Benchmark for YF3 (Pnma)

### Volume
| source | value | notes |
|---|---|---|
| experiment | 11.95 Å³/atom | diffraction |
| GGA-PBE | 12.85 Å³/atom | calculated |

### Density
| source | value | notes |
|---|---|---|
| experiment | 5.069 g/cm³ | - |
| experiment | 5.07 g/cm³ | - |
| experiment | 5 g/cm³ | orthorhombic |
| GGA-PBE | 4.689 g/cm³ | calculated |

### Formation energy
| source | value | notes |
|---|---|---|
| experiment | -1718 kJ/mol, or -4.452 eV per atom | formation enthalpy, at 298 K |
| experiment | -1718.8 kJ/mol, or -4.4535 eV/atom | formation enthalpy, 298 K |
| experiment | -1718.4 kJ/mol, or -4.4525 eV/atom | formation enthalpy, 298 K |
| GGA-PBE | -4.112 eV/atom | calculated |

### Cohesive energy
| source | value | notes |
|---|---|---|
| experiment | 6.14 eV per atom | heats of formation |
| GGA-PBE | 6.03 eV/atom | calculated |